DFT results

Within HSE06, triclinic Ru₂As₂TeSe [P1̄] (on the lattice of Fe2As2TeSe) is found to have a mean NN distance of 2.378 Å and an average distance from the Ru site to its first coordination shell of 2.446 Å.
Within TPSS, rhombohedral Ba₂ZnB₂O₆ [R3̄m] is found to have a m_h* (harmonic average over directions) of 1.320 m₀.
tetragonal Ru₄ZnGa₅ [P4/mmm] was studied in r²SCAN+SOC, where its near-Fermi-level density of states (DOS, window half-width ≈ 0.2 eV) equals 0.523 states/eV per atom.
orthorhombic Cd₇HgSeTe₇ [Pmm2] was studied in SevenNet-0 (machine-learned potential), where its lowest q = 0 optical phonon frequency ν_opt (minus sign if imaginary) equals 19.27 1/cm.
hexagonal MnOs₆Ga [P6̄m2] was studied in r²SCAN+rVV10, where its mean atomic volume equals 13.5 Å³/atom.
Within HSE06, rhombohedral Nb₄Mo [R3̄m] (remark: without LO-TO splitting) is found to have a top zone-centre optical mode of 228 1/cm.
tetragonal LaPdMnGe₂ [I4̄m2] (spins up-up-down) was studied in AM05, where its magnetization M equals 0.24 μB per atom.
Within MS-B86bl, tetragonal Cd₂GeSiN₄ [I4̄2m] (-1.5% biaxial strain in the (001) plane) is found to have a m_h* (harmonic average over directions) of 1.358 m₀.
Pt3PbSb2 [Cmcm] was studied in PBEsol, where its E_form equals -0.36 eV per atom.
Within HSE06, orthorhombic Pb₂Cd₆Se₄Te₃S [Fmm2] is found to have an E_form of -0.57 eV per atom.
Within HSE06, orthorhombic Al₅GaP₅As [Pmm2] (+6.75% shear strain between [001] and [010]) is found to have a computed energy band gap of 1.72 eV.
tetragonal Tl₂MnF₄ [I4/mmm] was studied in PBEsol, where its magnetization M equals 0.71 μB per atom.
Within r²SCAN, YbAu3B2 [P6/mmm] (on the lattice of YbRh3B2) (remark: doubtful: two programs disagree under PBEsol) is found to have a near-Fermi-level density of states (DOS, window half-width ≈ 0.2 eV) of 0.335 states/eV per atom.
Within PBEsol, hexagonal Ti₂PBi [P6₃/mmc] is found to have a lowest q = 0 optical phonon frequency ν_opt (minus sign if imaginary) of 71.41 1/cm.
Nb5Se4 [I4/m] (-0.75% uniaxial strain along [100]) was studied in r²SCAN, where its near-Fermi-level density of states (DOS, window half-width ≈ 0.2 eV) equals 0.515 states/eV per atom, its E_strain equals 0.275 meV atom⁻¹ and its uniaxial stress σ (positive in tension) equals -0.610 GPa.
monoclinic MoVPt₂S₈ [P2] (on the lattice of MoVPt2Se8) was studied in rev-vdW-DF2, where its magnetization M equals 0.08 μB per atom.
rhombohedral TiTaCo₃Ir [R3m] was studied in PBEsol, where its mean atomic volume equals 12.9 Å³/atom.
hexagonal ordered GaTe₀.₅Se₀.₅ [P6̄m2] was studied in MACE-MPA-0+D3(BJ) (machine-learned potential), where its incompressibility equals 31 GPa.
tetragonal BeCu₂I₄ [I4̄2m] was studied in r²SCAN, where its Debye temperature (elastic) equals 180.6 K.
Within HSE06+D3(BJ), triclinic C₆H₁₀Cl₄N₄Pd [P1̄] (remark: doubtful: it includes the strain energy of another functional's geometry) is found to have an E_form of -0.27 eV per atom.
Rh2Pd3Pt3 [C222] was studied in PBEsol, where its incompressibility equals 259 GPa.
Within HSE06, monoclinic AuAsS₄ [C2/c] is found to have an E_form of 0.06 eV per atom.
tetragonal NaLi₂CrO₄ [I4̄2m] (at 5 GPa) was studied in r²SCAN, where its mean atomic volume equals 10.2 Å³/atom.
Within SCAN0, TlPbGeO3F [P-6m2] (at 10 GPa) is found to have a computed E_g^dir of 4.639 eV.
tetragonal CuAlOTe [P4/nmm] was studied in HSE06, where its computed energy band gap equals 0.00 eV.
Within PBEsol, Mn3Al2B2 [Cmmm] (no spin) is found to have a computed energy band gap of 0.00 eV.
Within r²SCAN, tetragonal Cs₂GeCl₂At₂ [I4/mmm] is found to have a density ρ of 4.848 g/cm³, a mean NN distance of 3.092 Å, a lattice parameter along the a axis of 5.464 Å, a c-axis length of 19.03 Å and a mean Ge-site bond distance (CN = 4) of 2.732 Å.
Within PBEsol+DMFT, cubic FeZn₆ [Fm3̄m] (+3% biaxial strain in the (111) plane, other dimensions held) is found to have a largest lasting magnetic moment of any d shell in the paramagnetic regime of 0.577 μB, a maximum short-time (τ = 0) d-shell moment of 1.783 μB and an effective mass enhancement of 1.468.
Within LDA, tetragonal Ir₂Ni₂Cu₂AlGa₅ [I4mm] (at 16 GPa) is found to have a computed energy band gap of 0.00 eV.
tetragonal NpBr₄ (neptunium(IV) bromide) [I4₁/amd] was studied in r²SCAN, where its E_form equals -1.74 eV per atom. In experiments on NpBr4 (C2/m), the formation enthalpy is -771.4 kJ/mol (298.15 K, value selected in the NEA critical review).
Within r²SCAN, orthorhombic Pt₂Ni₃AgAl₆ [Amm2] is found to have a density ρ of 8.681 g/cm³, a mean NN distance of 2.537 Å, a lattice parameter along the a axis of 2.925 Å, a b of 6.130 Å, a c-axis length of 17.84 Å and a mean Ag-site bond distance (CN = 14) of 2.811 Å.
Within HSE06, PbCl2-type cadmium difluoride (+3% biaxial strain in the (010) plane) is found to have a computed E_g^dir of 4.904 eV, an E_strain of 8.543 meV atom⁻¹ and an average of the two in-plane principal stresses (tension taken as positive) of 3.731 GPa. Experimentally, unstrained CdF2 (Fm-3m) has a smallest direct gap of 8.4 eV.